Task: estimate the PET-OMat-S (machine-learned potential) result for tetragonal YMnCoGe2 (I-4m2).
Answer: volume 16.6 Å³ per atom

Task: estimate the rVV10 result for monoclinic C12H8AgN5O3 (C2).
Answer: volume 10.8 Å³ per atom
When it is measured, the volume is 11.46 Å³/atom (293 K, diffraction).

Q: What does r2SCAN give for Ag3AlGa2S6 (P31m) (P31m order with 33% unlike pairs)?
A: The volume is 18.7 Å³ per atom.

Task: estimate the r²SCAN+D3(BJ) result for CF4 phase II (2 GPa).
Answer: volume 10.9 Å³ per atom
Experimentally, CF4 (C2/c) at ambient pressure has a volume of 13.32 Å³/atom (diffraction).